Calculated properties

compound	space group	case	experiment	method	remark	result
In2Ga3N3Sb2	R3m, No. 160	-	-	DFT (PBEsol)	doubtful	density of states within about 0.2 eV of the Fermi energy 0.212 states/eV per atom
SnGeSi4	P3m1, No. 156	-	-	PET-OMAD-S (machine-learned potential)	-	lowest optical phonon frequency at Γ (imaginary shown as negative) 52.36 1/cm
ordered Cd0.75Hg0.25S0.5Te0.5	R3m, No. 160	-	-	PET-OMAD-S (machine-learned potential)	without LO-TO splitting	maximum zone-center phonon frequency (no LO-TO splitting) 271 1/cm
LuVO4	P2/c	-	-	AM05	doubtful: it includes the strain energy of another functional's geometry	E_f -3.07 eV per atom
dimanganese nitride	P6_3/mmc, No. 194	+1.2% (0001) biaxial strain	-	hybrid DFT (HSE06)	-	density of states within about 0.2 eV of the Fermi energy 0.448 states/eV per atom; E(ε) − E(0) 5.625 meV atom⁻¹; mean in-plane stress σ∥ (positive = tensile) 8.335 GPa
HfIn	P2_1/m, No. 11	-	-	DFT-LDA	-	calculated electronic band gap 0.00 eV
Na2BaS2	P-3m1, No. 164	-	-	DFT (r2SCAN)	-	average lattice thermal conductivity at room temperature 3.137 W m-1 K-1; κ_lat ⊥ c at room temperature 3.437 W m-1 K-1; lattice thermal conductivity parallel to c (300 K) 2.537 W m-1 K-1; orientation-averaged phonon thermal conductivity at room temperature for isotopically pure material 3.144 W m-1 K-1
copper(I) tetracyanoborate	P-43m, No. 215	-1.2% (111) biaxial strain	-	HISS	-	calculated electronic band gap 5.47 eV
La3AlS	Pm-3m, No. 221	-	-	optB88-vdW	-	E_f -0.86 eV per atom
Cd3IrAu2	P4/mmm, No. 123	at the lattice parameters of Mg3IrAu2	-	DFT (r2SCAN)	-	calculated electronic band gap 0.00 eV
titanium monoselenide	P6_3/mmc, No. 194	uniaxially strained by -1% along [0001]	unstrained TiSe (P63/mmc): volume 17.06 Å³/atom (diffraction)	DFT-LDA	-	volume 16.5 Å³/atom
In2AlAs2Bi	Imm2, No. 44	-	-	r2SCAN+D4	doubtful: it includes the strain energy of another functional's geometry	E_f -0.25 eV per atom
cubic KTO	-	[001], [110] shear strain component = +1.8%	unstrained KTaO3 (Pm-3m): band gap 3.6 eV (powder, diffuse reflectance absorption spectroscopy)	hybrid DFT (HSE06)	-	calculated electronic band gap 3.47 eV
WP2	Cmc21	-	-	DFT (r2SCAN)	-	electron-phonon coupling strength λ 0.190; electron mean free path λ (300 K) 16.55 nm
BaZnOS	P63mc	-	BaZnOS (orthorhombic): band gap 3.9 eV	r2SCAN+D3(BJ)-ATM	-	calculated electronic band gap 2.93 eV
ordered Cs0.25Rb0.25K0.5I	P2/m, No. 10	-	-	hybrid DFT (HSE06)	-	calculated lowest direct bandgap 4.833 eV
KCdSbBr6	P312	-	-	DFT (r2SCAN)	-	electron band mass 1.03 m_e
alpha-potassium hydrogen difluoride	I4/mcm, No. 140	-	-	HISS	-	calculated lowest direct bandgap 10.54 eV
Sr8RuPt3	Pm-3m	-	-	hybrid DFT (HSE06)	-	lowest optical phonon frequency at Γ (imaginary shown as negative) -42.87 1/cm
ordered Si0.5Ge0.25Sn0.25	Fmm2, No. 42	under an applied pressure of 3 GPa	-	GFN1-xTB (tight binding)	-	volume 25.0 Å³/atom
ordered Mg0.5Zn1.5Pd	P6/mmm, No. 191	-	-	HISS	-	density of states within about 0.2 eV of the Fermi energy 0.297 states/eV per atom
MgCdZnWO6	R3, No. 146	-	-	r2SCAN+D3(BJ)-ATM	-	E_f -2.14 eV per atom
Cs3Rb3H3Br2Cl	Cm, No. 8	-	-	DFT (r2SCAN)	-	volume 36.7 Å³/atom
LuMo2Si2	I4/mmm, No. 139	-	-	PBEsol+DMFT	-	calculated electronic band gap 0.00 eV